Compound & Symmetry & Case & Method & Remark & Computed bandgap [eV] & measured \\
\hline
2H-WSe2 & P63/mmc & - & GFN1-xTB (tight binding) & - & 1.3 & band gap 1.2 eV (n-type) \\
Nb$_3$Co & Fm-3m & - & HISS & - & 0.0 & - \\
Cs2SeSO5 & P1 & - & HSE06 & - & 5.1 & - \\
AlGaSnI$_6$ & R3 & +1% strain along the [1-100] axis, no transverse cell relaxation & r2SCAN50 & - & 4.9 & - \\
La$_2$YLuO$_6$ & P2$_1$/c & - & PBE0 & doubtful: the step to a band edge, which was taken from another method's bands, may not hold here & 7.0 & - \\
Mg$_3$Zn$_2$SeTe$_4$ & R3m & - & HISS+SOC & - & 1.7 & - \\
MgCd$_3$S$_2$Te$_2$ & Pm & - & PBEsol & - & 0.6 & - \\
SrAuAs & P6$_3$/mmc & - & r2SCAN-L & - & 0.0 & - \\
Rb$_2$ZnF$_4$ & I4/mmm & constrained to the Rb$_2$CdF$_4$ lattice & vdW-DF2 & - & 4.1 & - \\
vacancy-ordered double perovskite Cs2SnCl6 & Fm-3m & - & DD-r2SCANH & - & 5.8 & optical gap 3.97 eV (cubic vacancy-ordered double perovskite, powder, UV-visible reflectance/absorption) \\
Mg2Zn2STe3 & Cm & - & B3LYP & - & 2.4 & - \\
AgLaYAl & F-43m & constrained to the MgLaYAl lattice & HSE06 & - & 0.0 & - \\
Cu3Au-type NbIr$_3$ & - & ε_[111] = +3%, uniaxial & PBEsol & - & 0.0 & - \\
InGa$_3$Te$_{10}$ & Cm & - & HSE06+D3(BJ) & - & 1.2 & - \\
B20 RuGe & P2$_1$3 & -3% strain along the [001] axis, no transverse cell relaxation & r2SCAN0 & doubtful & 1.2 & unstrained RuGe (B20 cubic, P213): band gap 0.15 eV (ceramic, electrical resistivity) \\
Hf$_2$NbAl & P4/mmm & - & HSE06 & - & 0.0 & - \\
Rb$_2$GeAs$_2$ & Ibam & - & DD-r2SCANH & - & 2.0 & - \\
AgSnSb & Ima2 & - & HSE06 & - & 0.0 & - \\
Sc$_2$NbSi$_2$ & P4/mbm & - & MS-PBEl & - & 0.0 & - \\
C1b MnRhSb & - & - & HSE03 & - & 0.0 & - \\
PoGa$_2$S$_4$ & I4/m & - & RS-DDH & - & 2.6 & - \\
SnGe$_2$Te$_3$ & Cm & - & evGW0@r2SCAN & - & 0.3 & - \\
ZrHfN$_2$ & Pmmn & - & HISS+SOC & - & 0.0 & - \\
Cd$_2$SnSSe$_2$ & P3m1 & - & HSE03 & - & 1.3 & - \\
SbNO & Cc & (001) plane strained biaxially by -0.5% & HSE06 & - & 2.8 & - \\
ZrTi$_3$O$_2$S$_2$ & P3m1 & - & PBEsol & - & 0.0 & - \\
MgCd$_3$S$_4$ & C2/m & - & HSE06 & - & 1.5 & - \\
CaNi2P2 & I4/mmm & - & PBEsol+SOC & - & 0.0 & - \\
HfTa2Pt2S10 & C2/m & +1.5% biaxial strain in the (100) plane & TM & - & 0.0 & - \\
Zn3HgSn8 & Pm-3m & - & HSE06 & - & 0.0 & - \\
MnFe$_2$Pb$_3$ & Cmmm & - & r2SCAN & - & 0.0 & - \\
Au$_3$CuAg$_2$ & C2/m & ε_[010] = +1.5%, uniaxial & HSE12s+SOC & - & 0.0 & - \\